Simulation summary

monoclinic indium antimonate (P2_1/c)
functional: Boltzmann equation in r2SCAN
share of the lattice thermal conductivity that is tunnelling between modes at 300 K by the Boltzmann equation in r2SCAN: 1.11 %
ratio of the best direction's lattice thermal conductivity to the worst's at 300 K by the Boltzmann equation in r2SCAN: 1.37
lattice thermal conductivity in r2SCAN at 300 K in the worst direction: 19.0 W/(m K)
mean width of the phonons, as a share of their frequency, at 300 K by the Boltzmann equation in r2SCAN: 0.93 %
mean lattice thermal conductivity at 300 K by the Boltzmann equation in r2SCAN: 21.40 W/(m K)

MgO2 (Pa-3)
functional: Boltzmann equation in r2SCAN
share of the lattice thermal conductivity that is tunnelling between modes at 300 K by the Boltzmann equation in r2SCAN: 2.00 %
ratio of the best direction's lattice thermal conductivity to the worst's at 300 K by the Boltzmann equation in r2SCAN: 1.00
lattice thermal conductivity in its worst direction at 300 K by the Boltzmann equation in r2SCAN: 39.42 W/(m K)
mean width of the phonons, as a share of their frequency, at 300 K by the Boltzmann equation in r2SCAN: 0.80 %
mean lattice thermal conductivity in r2SCAN at 300 K: 39.4 W/(m K)

Ag2InAlO4 (P-3m1)
functional: Boltzmann equation in r2SCAN
share of the lattice thermal conductivity that is tunnelling between modes at 300 K by the Boltzmann equation in r2SCAN: 1.00 %
ratio of the best direction's lattice thermal conductivity to the worst's at 300 K by the Boltzmann equation in r2SCAN: 1.28
lattice thermal conductivity in its worst direction at 300 K by the Boltzmann equation in r2SCAN: 14.15 W/(m K)
mean width of the phonons, as a share of their frequency, at 300 K by the Boltzmann equation in r2SCAN: 1.90 %
mean lattice thermal conductivity in r2SCAN at 300 K: 15.5 W/(m K)

tetragonal Gd1 O4 V2 (I4_1/amd)
functional: Boltzmann equation in r2SCAN
share of the lattice thermal conductivity that is tunnelling between modes at 300 K by the Boltzmann equation in r2SCAN: 5.34 %
mean width of the phonons, as a share of their frequency, at 300 K by the Boltzmann equation in r2SCAN: 1.46 %

monoclinic Cu2 Se2 Sn1 Te2 Zn1 (C2)
functional: Boltzmann equation in r2SCAN+rVV10
share of the lattice thermal conductivity that is tunnelling between modes at 300 K by the Boltzmann equation in r2SCAN: 1.49 %
mean width of the phonons, as a share of their frequency, in r2SCAN with dispersion forces at 300 K: 1.9 %

stannite copper zinc germanium sulfide
functional: Boltzmann equation in r2SCAN+rVV10
share of the lattice thermal conductivity that is tunnelling between modes at 300 K by the Boltzmann equation in r2SCAN: 1.41 %
ratio of the best direction's lattice thermal conductivity to the worst's at 300 K by the Boltzmann equation in r2SCAN: 1.16
lattice thermal conductivity in its worst direction at 300 K by the Boltzmann equation in r2SCAN: 9.29 W/(m K)
mean width of the phonons, as a share of their frequency, at 300 K by the Boltzmann equation in r2SCAN: 2.00 %
mean lattice thermal conductivity at 300 K by the Boltzmann equation in r2SCAN: 10.26 W/(m K)

rhombohedral F3 Li1 V1 (R3c)
functional: Boltzmann equation in r2SCAN
share of the lattice thermal conductivity that is tunnelling between modes at 300 K by the Boltzmann equation in r2SCAN: 17.97 %
mean width of the phonons, as a share of their frequency, at 300 K by the Boltzmann equation in r2SCAN: 4.13 %

LiAlO2 (P41212)
functional: Boltzmann equation in r2SCAN
share of the lattice thermal conductivity that is tunnelling between modes at 300 K by the Boltzmann equation in r2SCAN: 2.77 %
ratio of the lattice thermal conductivity in r2SCAN at 300 K in the best direction to that in the worst: 1.25
lattice thermal conductivity in r2SCAN at 300 K in the worst direction: 17.2 W/(m K)
mean width of the phonons, as a share of their frequency, in r2SCAN at 300 K: 1.2 %
mean lattice thermal conductivity at 300 K by the Boltzmann equation in r2SCAN: 18.66 W/(m K)
measured: thermal conductivity 13.5 W/(m K) (300 K, experimental value quoted from Ortiz et al.)

Ca2ScSbO6 (P21/c)
functional: Boltzmann equation in r2SCAN
share of the lattice thermal conductivity that is tunnelling between modes at 300 K by the Boltzmann equation in r2SCAN: 7.75 %
ratio of the best direction's lattice thermal conductivity to the worst's at 300 K by the Boltzmann equation in r2SCAN: 1.11
lattice thermal conductivity in its worst direction at 300 K by the Boltzmann equation in r2SCAN: 6.68 W/(m K)
mean width of the phonons, as a share of their frequency, in r2SCAN at 300 K: 1.8 %
mean lattice thermal conductivity at 300 K by the Boltzmann equation in r2SCAN: 6.93 W/(m K)

stannite-type Cu2ZnSiTe4
functional: Boltzmann equation in r2SCAN
share of the lattice thermal conductivity that is tunnelling between modes at 300 K by the Boltzmann equation in r2SCAN: 1.37 %
ratio of the best direction's lattice thermal conductivity to the worst's at 300 K by the Boltzmann equation in r2SCAN: 1.27
lattice thermal conductivity in its worst direction at 300 K by the Boltzmann equation in r2SCAN: 7.32 W/(m K)
mean width of the phonons, as a share of their frequency, in r2SCAN at 300 K: 1.0 %
mean lattice thermal conductivity in r2SCAN at 300 K: 8.63 W/(m K)

hexagonal B1 Mg2 N3 Zn1 (P6_3/mmc)
functional: Boltzmann equation in r2SCAN
share of the lattice thermal conductivity that is tunnelling between modes at 300 K by the Boltzmann equation in r2SCAN: 0.61 %
ratio of the best direction's lattice thermal conductivity to the worst's at 300 K by the Boltzmann equation in r2SCAN: 2.31
lattice thermal conductivity in its worst direction at 300 K by the Boltzmann equation in r2SCAN: 16.61 W/(m K)
mean width of the phonons, as a share of their frequency, at 300 K by the Boltzmann equation in r2SCAN: 0.56 %
mean lattice thermal conductivity at 300 K by the Boltzmann equation in r2SCAN: 31.08 W/(m K)

orthorhombic ordered Cd0.2Zn0.8Se0.8S0.2 (Imm2)
functional: Boltzmann equation in r2SCAN
share of the lattice thermal conductivity that is tunnelling between modes at 300 K by the Boltzmann equation in r2SCAN: 1.92 %
ratio of the best direction's lattice thermal conductivity to the worst's at 300 K by the Boltzmann equation in r2SCAN: 1.34
lattice thermal conductivity in its worst direction at 300 K by the Boltzmann equation in r2SCAN: 8.23 W/(m K)
mean width of the phonons, as a share of their frequency, at 300 K by the Boltzmann equation in r2SCAN: 1.17 %
mean lattice thermal conductivity in r2SCAN at 300 K: 9.5 W/(m K)

cubic europium(II) fluoride (Fm-3m)
functional: Boltzmann equation in r2SCAN
share of the lattice thermal conductivity that is tunnelling between modes at 300 K by the Boltzmann equation in r2SCAN: 2.57 %
mean width of the phonons, as a share of their frequency, at 300 K by the Boltzmann equation in r2SCAN: 3.43 %

indium beta-alumina (InAl11O17)
functional: Boltzmann equation in r2SCAN
share of the lattice thermal conductivity that is tunnelling between modes at 300 K by the Boltzmann equation in r2SCAN: 14.43 %
mean width of the phonons, as a share of their frequency, at 300 K by the Boltzmann equation in r2SCAN: 1.81 %

1T-hafnium disulfide
functional: Boltzmann equation in r2SCAN+D4
share of the lattice thermal conductivity that is tunnelling between modes at 300 K by the Boltzmann equation in r2SCAN: 0.67 %
mean lattice thermal conductivity at 300 K by the Boltzmann equation in r2SCAN: 13.04 W/(m K)
mean width of the phonons, as a share of their frequency, in r2SCAN with dispersion forces at 300 K: 2.9 %
lattice thermal conductivity in its worst direction at 300 K by the Boltzmann equation in r2SCAN: 1.97 W/(m K)
ratio of the lattice thermal conductivity in r2SCAN with dispersion forces at 300 K in the best direction to that in the worst: 9.4

ullmannite-type IrSbSe (P213)
functional: Boltzmann equation in r2SCAN+rVV10
share of the lattice thermal conductivity that is tunnelling between modes at 300 K by the Boltzmann equation in r2SCAN: 0.45 %
ratio of the best direction's lattice thermal conductivity to the worst's at 300 K by the Boltzmann equation in r2SCAN: 1.00
lattice thermal conductivity in its worst direction at 300 K by the Boltzmann equation in r2SCAN: 18.06 W/(m K)
mean width of the phonons, as a share of their frequency, at 300 K by the Boltzmann equation in r2SCAN: 0.23 %
mean lattice thermal conductivity in r2SCAN with dispersion forces at 300 K: 18.1 W/(m K)

ZrMoN2 (Pnma)
functional: Boltzmann equation in r2SCAN
share of the lattice thermal conductivity that is tunnelling between modes at 300 K by the Boltzmann equation in r2SCAN: 2.00 %
mean width of the phonons, as a share of their frequency, at 300 K by the Boltzmann equation in r2SCAN: 0.80 %

rhombohedral ordered Cd0.8Zn0.2S (R3m)
functional: Boltzmann equation in r2SCAN
share of the lattice thermal conductivity that is tunnelling between modes at 300 K by the Boltzmann equation in r2SCAN: 1.53 %
ratio of the lattice thermal conductivity in r2SCAN at 300 K in the best direction to that in the worst: 1.15
lattice thermal conductivity in r2SCAN at 300 K in the worst direction: 6.90 W/(m K)
mean width of the phonons, as a share of their frequency, in r2SCAN at 300 K: 1.5 %
mean lattice thermal conductivity at 300 K by the Boltzmann equation in r2SCAN: 7.59 W/(m K)

hexagonal actinium nitride (P6_3mc)
functional: Boltzmann equation in r2SCAN
share of the lattice thermal conductivity that is tunnelling between modes at 300 K by the Boltzmann equation in r2SCAN: 0.19 %
ratio of the best direction's lattice thermal conductivity to the worst's at 300 K by the Boltzmann equation in r2SCAN: 1.33
lattice thermal conductivity in its worst direction at 300 K by the Boltzmann equation in r2SCAN: 23.77 W/(m K)
mean width of the phonons, as a share of their frequency, at 300 K by the Boltzmann equation in r2SCAN: 0.73 %
mean lattice thermal conductivity in r2SCAN at 300 K: 26.4 W/(m K)

monoclinic O6 Si2 Ti1 (C2/c)
functional: Boltzmann equation in r2SCAN
share of the lattice thermal conductivity that is tunnelling between modes at 300 K by the Boltzmann equation in r2SCAN: 4.52 %
mean width of the phonons, as a share of their frequency, at 300 K by the Boltzmann equation in r2SCAN: 1.21 %
mean lattice thermal conductivity in r2SCAN at 300 K: 10.2 W/(m K)

monoclinic Cr1 Mn2 O6 Sb1 (P2_1/c)
functional: Boltzmann equation in r2SCAN
share of the lattice thermal conductivity that is tunnelling between modes at 300 K by the Boltzmann equation in r2SCAN: 14.55 %
mean width of the phonons, as a share of their frequency, in r2SCAN at 300 K: 3.0 %

Cd3TeS2 (Cc)
functional: Boltzmann equation in r2SCAN
share of the lattice thermal conductivity that is tunnelling between modes at 300 K by the Boltzmann equation in r2SCAN: 2.60 %
ratio of the lattice thermal conductivity in r2SCAN at 300 K in the best direction to that in the worst: 1.21
lattice thermal conductivity in r2SCAN at 300 K in the worst direction: 3.75 W/(m K)
mean width of the phonons, as a share of their frequency, in r2SCAN at 300 K: 1.4 %
mean lattice thermal conductivity at 300 K by the Boltzmann equation in r2SCAN: 4.19 W/(m K)

trigonal Ba1 Ca2 P2 (P-3m1)
functional: Boltzmann equation in r2SCAN+rVV10
share of the lattice thermal conductivity that is tunnelling between modes at 300 K by the Boltzmann equation in r2SCAN: 2.29 %
ratio of the best direction's lattice thermal conductivity to the worst's at 300 K by the Boltzmann equation in r2SCAN: 1.28
lattice thermal conductivity in its worst direction at 300 K by the Boltzmann equation in r2SCAN: 3.55 W/(m K)
mean width of the phonons, as a share of their frequency, at 300 K by the Boltzmann equation in r2SCAN: 1.55 %
mean lattice thermal conductivity in r2SCAN with dispersion forces at 300 K: 4.22 W/(m K)

zinc blende aluminum phosphide
functional: Boltzmann equation in r2SCAN+rVV10
share of the lattice thermal conductivity that is tunnelling between modes at 300 K by the Boltzmann equation in r2SCAN: 0.44 %
ratio of the best direction's lattice thermal conductivity to the worst's at 300 K by the Boltzmann equation in r2SCAN: 1.00
lattice thermal conductivity in its worst direction at 300 K by the Boltzmann equation in r2SCAN: 105.92 W/(m K)
mean width of the phonons, as a share of their frequency, in r2SCAN with dispersion forces at 300 K: 0.3 %
mean lattice thermal conductivity at 300 K by the Boltzmann equation in r2SCAN: 105.92 W/(m K)
measured: thermal conductivity 0.9 W/(cm K) (zincblende)

chalcopyrite CuBSe2 (I-42d)
functional: Boltzmann equation in r2SCAN
share of the lattice thermal conductivity that is tunnelling between modes at 300 K by the Boltzmann equation in r2SCAN: 2.64 %
ratio of the best direction's lattice thermal conductivity to the worst's at 300 K by the Boltzmann equation in r2SCAN: 1.15
lattice thermal conductivity in its worst direction at 300 K by the Boltzmann equation in r2SCAN: 6.92 W/(m K)
mean width of the phonons, as a share of their frequency, at 300 K by the Boltzmann equation in r2SCAN: 1.38 %
mean lattice thermal conductivity in r2SCAN at 300 K: 7.26 W/(m K)

CaPtTeO6 (P312)
functional: Boltzmann equation in r2SCAN
share of the lattice thermal conductivity that is tunnelling between modes at 300 K by the Boltzmann equation in r2SCAN: 1.08 %
ratio of the best direction's lattice thermal conductivity to the worst's at 300 K by the Boltzmann equation in r2SCAN: 3.50
lattice thermal conductivity in its worst direction at 300 K by the Boltzmann equation in r2SCAN: 5.54 W/(m K)
mean width of the phonons, as a share of their frequency, at 300 K by the Boltzmann equation in r2SCAN: 0.68 %
mean lattice thermal conductivity in r2SCAN at 300 K: 14.8 W/(m K)

tetragonal Ga2 Ge1 S1 (I-42d)
functional: Boltzmann equation in r2SCAN
share of the lattice thermal conductivity that is tunnelling between modes at 300 K by the Boltzmann equation in r2SCAN: 2.29 %
ratio of the best direction's lattice thermal conductivity to the worst's at 300 K by the Boltzmann equation in r2SCAN: 1.01
lattice thermal conductivity in its worst direction at 300 K by the Boltzmann equation in r2SCAN: 9.29 W/(m K)
mean width of the phonons, as a share of their frequency, at 300 K by the Boltzmann equation in r2SCAN: 1.60 %
mean lattice thermal conductivity in r2SCAN at 300 K: 9.3 W/(m K)

monoclinic ordered ZnGeAs0.5P1.5 (C2)
functional: Boltzmann equation in r2SCAN
share of the lattice thermal conductivity that is tunnelling between modes at 300 K by the Boltzmann equation in r2SCAN: 0.00 %
ratio of the lattice thermal conductivity in r2SCAN at 300 K in the best direction to that in the worst: 1.19
lattice thermal conductivity in r2SCAN at 300 K in the worst direction: 25.81 W/(m K)
mean width of the phonons, as a share of their frequency, in r2SCAN at 300 K: 0.7 %
mean lattice thermal conductivity at 300 K by the Boltzmann equation in r2SCAN: 28.02 W/(m K)

tetragonal Ba4 Bi2 O1 (I4mm)
functional: Boltzmann equation in r2SCAN
share of the lattice thermal conductivity that is tunnelling between modes at 300 K by the Boltzmann equation in r2SCAN: 9.00 %
ratio of the best direction's lattice thermal conductivity to the worst's at 300 K by the Boltzmann equation in r2SCAN: 2.07
lattice thermal conductivity in its worst direction at 300 K by the Boltzmann equation in r2SCAN: 0.71 W/(m K)
mean width of the phonons, as a share of their frequency, at 300 K by the Boltzmann equation in r2SCAN: 3.70 %
mean lattice thermal conductivity at 300 K by the Boltzmann equation in r2SCAN: 1.22 W/(m K)

chalcopyrite magnesium germanium arsenide
functional: Boltzmann equation in r2SCAN+rVV10
share of the lattice thermal conductivity that is tunnelling between modes at 300 K by the Boltzmann equation in r2SCAN: 1.00 %
ratio of the best direction's lattice thermal conductivity to the worst's at 300 K by the Boltzmann equation in r2SCAN: 1.12
lattice thermal conductivity in its worst direction at 300 K by the Boltzmann equation in r2SCAN: 14.29 W/(m K)
mean width of the phonons, as a share of their frequency, at 300 K by the Boltzmann equation in r2SCAN: 0.60 %
mean lattice thermal conductivity in r2SCAN with dispersion forces at 300 K: 14.8 W/(m K)

rhombohedral ordered Mg0.5Hg0.5Te (R3m)
functional: Boltzmann equation in r2SCAN+rVV10
share of the lattice thermal conductivity that is tunnelling between modes at 300 K by the Boltzmann equation in r2SCAN: 5.48 %
ratio of the best direction's lattice thermal conductivity to the worst's at 300 K by the Boltzmann equation in r2SCAN: 1.57
lattice thermal conductivity in its worst direction at 300 K by the Boltzmann equation in r2SCAN: 1.13 W/(m K)
mean width of the phonons, as a share of their frequency, at 300 K by the Boltzmann equation in r2SCAN: 5.80 %
mean lattice thermal conductivity in r2SCAN with dispersion forces at 300 K: 1.56 W/(m K)

monoclinic ordered Ba0.25Sr0.75ZrSe3 (Pm)
functional: Boltzmann equation in r2SCAN
share of the lattice thermal conductivity that is tunnelling between modes at 300 K by the Boltzmann equation in r2SCAN: 18.03 %
ratio of the best direction's lattice thermal conductivity to the worst's at 300 K by the Boltzmann equation in r2SCAN: 2.78
lattice thermal conductivity in its worst direction at 300 K by the Boltzmann equation in r2SCAN: 0.87 W/(m K)
mean width of the phonons, as a share of their frequency, in r2SCAN at 300 K: 2.7 %
mean lattice thermal conductivity in r2SCAN at 300 K: 1.42 W/(m K)